First-principles data

Formula, Symmetry, Case, Functional, Remark, Result, lab value
HfSnPt₂Se₈, "P2/m, #10", "ε_[100] = +1.2%, uniaxial", r2SCAN+D3(BJ), -, volume 23.8 Å³ per atom, -
Ra2AsI, R-3m, -, SOGGA, -, volume 43.4 Å³ per atom, -
K₂CaHfS₄, "P2/m, #10", -, r2SCAN+D3(BJ)-ATM, -, hole mass (harmonic mean over directions) 0.597 m_e, -
FrScO₂, "P6₃/mmc, #194", -, HSE06, -, bulk modulus 99 GPa, -
Ca₂Rh₃Co₂B₄, "Fmmm, #69", -, PBEsol, -, density of states within about 0.4 eV of the Fermi level 0.355 states/eV per atom; shear modulus (Hill average) 97.36 GPa; Young's modulus (Hill average) 245.8 GPa; Poisson's ratio (Hill average) 0.262; longitudinal speed of sound in a polycrystal 6.724 km/s; transverse speed of sound in a polycrystal 3.816 km/s, -
Sn₅C₃Si₂, "Cm, #8", -, r2SCAN, -, volume 20.2 Å³ per atom, -
HgSn₃Te₃Se, "Amm2, #38", at the lattice parameters of PbSn₃Te₃Se, HISS, -, density of states within about 0.2 eV of the Fermi level 0.016 states/eV per atom, -
Nb₂CuGe, "P4/mmm, #123", -, MACE-MPA-0 (machine-learned potential), without LO-TO splitting, top optical phonon 228 cm⁻¹, -
GaAlB₂N₄, "Amm2, #38", "(001) biaxial strain, ε = +0.8%", PBEsol, -, "energy relative to the unstrained cell 1.440 meV/atom; mean in-plane stress, positive in tension 3.704 GPa", -
Na₄GaCl₅, "C2/m, #12", -, r2SCAN+rVV10, -, energy of formation -1.85 eV per atom, -
BaPbMo2O6, Fm-3m, -, r2SCAN, -, density 8.103 g/cm³; mean distance to the nearest neighbour 2.175 Å; lattice constant a 8.033 Å; mean distance from Ba to its 12 nearest neighbours 2.840 Å; mean distance from Pb to its 12 nearest neighbours 2.840 Å, -
Nb₃WO₈, "Pm3̄m, #221", -, vdW-DF-cx, -, volume 10.3 Å³ per atom, -
Hg2Mg3S5, R3m, -, r2SCAN, -, energy of formation -1.08 eV per atom, -
VMnGa, I4mm, on the lattice of VMnAl, r2SCAN, -, density of states within about 0.2 eV of the Fermi level 0.965 states/eV per atom; mean Fermi velocity 2.374 10⁵ m/s, -
LaInAlGe₂, "P3m1, #156", at the lattice parameters of SrInAlGe₂, HSE12s+SOC, -, density of states within about 0.2 eV of the Fermi level 0.418 states/eV per atom, -
TiTa₂Ru, "Immm, #71", -, SOGGA, -, volume 15.9 Å³ per atom, -
ScHf₂NbO₈, "I4̄, #82", -, HSE06, -, lattice constant a 5.032 Å; lattice constant c 10.37 Å; density 7.876 g/cm³; mean distance to the nearest neighbour 1.992 Å, -
Zr₂TeS, "Pmc2₁, #26", -, r2SCAN+SOC, -, volume 22.6 Å³ per atom, -
ScTiFe4, F-43m, -, LDA+SOC, doubtful, "density of states within about 0.2 eV of the Fermi level 0.969 states/eV per atom; largest spin moment on one atom 1.671 μB; largest orbital moment on one atom, in size 0.041 μB", -
WMoGe4, P4/mmm, -, HSE06, -, volume 14.9 Å³ per atom, -
TaW2MoP4, Amm2, -, PBEsol, -, bulk modulus 242 GPa, -
Ag, Fm-3m, +1.6% uniaxial strain along [111], CHGNet 0.3.0 (machine-learned potential), -, volume 18.0 Å³ per atom, unstrained Ag (Fm-3m): volume = 17.06 Å³/atom (diffraction)
Ti₂Ge₅C₇, "R3m, #160", at the lattice parameters of Ti₂Si₅C₇, PBEsol, -, lowest optical phonon at the zone centre (negative if imaginary) 35.34 cm⁻¹, -
Ag₂GeSiTe₄, "Fmm2, #42", -, PBEsol, without LO-TO splitting, top optical phonon 348 cm⁻¹, -
NaSr₂LaSe₄, "P2/m, #10", "(001) biaxial strain, ε = -0.5%", r2SCAN, -, lattice constant a 7.482 Å; lattice constant b 4.384 Å; lattice constant c 7.571 Å; density 4.610 g/cm³; mean distance to the nearest neighbour 3.034 Å; shortest distance from Se to its first shell of neighbours 2.992 Å, -
zirconium(IV) selenide, "R3̄m, #166", 4 GPa, GFN1-xTB (tight binding), doubtful: it relaxed to a cell whose proportions differ from the given one's by over 8%, volume 22.9 Å³ per atom, -
InGaSe3, Cc, -, HSE06, -, theoretical band gap 1.79 eV, -
AuGaTe₂, "P1, #1", -, rev-vdW-DF2, -, volume 28.7 Å³ per atom, -
TiZrB4, P6/mmm, -, LDA, -, energy of formation -1.10 eV per atom, -
CsBrF₂, "Pnnm, #58", -, LDA, -, volume 24.8 Å³ per atom, -
beta′-MoO3, P21/c, +2% biaxial strain in the (001) plane, CHGNet 0.3.0 (machine-learned potential), doubtful, "energy relative to the unstrained cell 0.675 meV/atom; mean in-plane stress, positive in tension 0.818 GPa", -
CaAg₂GeS₄, "I222, #23", "ε_[100] = +1.5%, uniaxial", r2SCAN+D3(BJ), -, "energy relative to the unstrained cell 0.815 meV/atom; uniaxial stress, positive in tension 0.803 GPa", -